How well do first-principles methods describe L-SbOF?

Volume. In the lab it is 16.62 Å³/atom (diffraction). Calculations give 17.96 Å³/atom with HSE06, 18.48 Å³/atom with PBE, 16.44 Å³/atom with PBE+D3(BJ), 16.78 Å³/atom with rev-vdW-DF2, 17.23 Å³/atom with PBEsol, 17.52 Å³/atom with PET-OMAD-S (machine-learned potential), 15.62 Å³/atom with PBEsol+D3, 16.12 Å³/atom with r2SCAN+rVV10, 16.47 Å³/atom with PET-OMat-S+D3(BJ) (machine-learned potential), 16.38 Å³/atom with r2SCAN+D4, 15.3 Å³/atom with LDA, 16.9 Å³/atom with r²SCAN, 16.3 Å³/atom with r2SCAN+D3 and 16.05 Å³/atom with HSE06+D3.